First-principles data

ClF5Zr3, sheet by GLLB-SC → computed band gap 2.34 eV
HfSeTe (P-3m1), sheet, thickness of 2 layers by r2SCAN meta-GGA → computed band gap 0.00 eV
CdZnTe2 (P3m1), (11-20) surface, 4.4 Å film by GLLB-SC → computed band gap 4.08 eV
silver(I) sulfide (Ag2S) (Cmcm) by r2SCAN meta-GGA (remark: doubtful: it relaxed to a cell whose proportions differ from the given one's by over 8%) → computed band gap 1.51 eV; vs experimental value: Ag2S (P21/c): band gap 0.92 eV (powder, diffuse reflectance spectroscopy)
(001)-oriented scheelite lanthanum orthoniobate surface, film thickness 8.6 Å by optB88-vdW → computed band gap 3.84 eV; vs experimental value: bulk LaNbO4 (monoclinic fergusonite, C2/c): band gap 4.35 eV (powder, UV-vis diffuse reflectance)
(001)-oriented C3Ta2Ti surface (Immm), film thickness 9.4 Å by BLYP → computed band gap 0.00 eV
(100)-oriented ordered Mg0.2Zn0.8O surface (C2/m), film thickness 8.7 Å by HSEsol → computed band gap 0.83 eV; vs experimental value: Mg0.2Zn0.8O (alloy, wurtzite, P63mc): optical gap 3.75 eV (film, 300 K, nominal composition, Mg fraction 0.1725 by EDX, Tauc plot of absorption)
(11-20)-oriented w-boron nitride surface (P63mc), film thickness 5.1 Å by GGA-PBE → computed band gap 3.92 eV; vs experimental value: bulk BN (hexagonal, P63/mmc): band gap 6.4 eV (approximate)
(110)-oriented HfS4Sn surface (Imma), film thickness 5.1 Å by PBE0@PBE → computed band gap 2.95 eV
(010)-oriented AgCuS2 surface (P21/c), film thickness 9.5 Å by GGA-PBEsol → computed band gap 0.00 eV
orthorhombic chromium diiodide, sheet, 1 monolayer by PBE+D3(BJ) → computed band gap 0.19 eV
scandium orthoaluminate (ScAlO3) (R3c) by PW91 → computed band gap 4.77 eV
(010)-oriented ordered NbAs0.5P0.5 surface (Pc), film thickness 14.3 Å by HSEsol (remark: doubtful: the step to a band edge, which was taken from another method's bands, may not hold here) → computed band gap 0.15 eV
(010)-oriented ordered Ga0.8Al0.2P surface (Imm2), film thickness 9.7 Å by GGA-PBE → computed band gap 1.01 eV
MgCdGa4O8 (F-43m) by r2SCAN+D3(BJ) → computed band gap 2.89 eV
(100)-oriented ordered Sn0.5Si0.5O2 surface (I-4), film thickness 5.3 Å by GGA-PBEsol → computed band gap 2.49 eV
ordered W0.5Mo0.5Se2 (Pmmn), sheet, 1 monolayer by revPBE → computed band gap 1.52 eV; vs experimental value: W0.5Mo0.5Se2 (monolayer, P63/mmc): optical gap 1.57 eV (monolayer, 300 K, photoluminescence)
(010)-oriented ordered PbSe0.5Te0.5 surface (Pmc21), film thickness 7.5 Å by GGA-PBEsol → computed band gap 0.96 eV; vs experimental value: bulk PbSe0.5Te0.5 (alloy, Fm-3m): band gap 0.3 eV (300 K, optical gap)
Ag3NbSTe3 (R3m) by HSE06@PBE → computed band gap 1.81 eV
(001)-oriented GeSiTi surface (C2/c), film thickness 6.5 Å by RPBE → computed band gap 0.00 eV
CdPb3S2Se2 (I4/mmm) by GGA-PBEsol → computed band gap 0.00 eV
sodium azide (NaN3) (C2/m), (100) surface, film thickness 14.8 Å by HSE06@PBE → computed band gap 5.41 eV
Ge2Sc2Se5 (P-3m1) by HSE06 hybrid DFT → computed band gap 1.25 eV
ordered Hf0.5Zr0.5S2 (P2/m), sheet, thickness of 2 layers by HSE06@PBE → computed band gap 1.96 eV
(010)-oriented RuY3 surface (Pnma), film thickness 4.5 Å by HSE06 hybrid DFT → computed band gap 0.00 eV
gamma-germanium(IV) nitride (Fd-3m) by PBE0 → computed band gap 3.96 eV
3R-CuLaO2 by HSE06 hybrid DFT → computed band gap 3.95 eV
Hf3Se8Ta (C2/m), sheet, thickness of 2 layers by PBE+D3(BJ) → computed band gap 0.00 eV
rock-salt BaS (Fm-3m), (110) surface, 15.7 Å film by HSE06 hybrid DFT → computed band gap 2.55 eV; vs experimental value: bulk BaS (rock salt, Fm-3m): band gap 3.8 eV
N5Sc3Y2, (100) film, film thickness ~10 Å, {211}-oriented with respect to the parent cubic axes, In in place of the outermost Y by GGA-PBE → computed band gap 0.00 eV
(11-20)-oriented ordered Cd0.5Zn0.5S0.5Se0.5 surface (R3m), film thickness 10.0 Å by r2SCAN+D3(BJ) → computed band gap 1.98 eV; vs experimental value: Cd0.5Zn0.5S0.5Se0.5 (wurtzite, P63mc): band gap 2.43 eV (film, 300 K, optical transmission)
aluminium nitride (AlN) (Fm-3m) by HSE06@PBE → computed band gap 6.08 eV; vs experimental value: AlN (wurtzite, P63mc): band gap 6.23 eV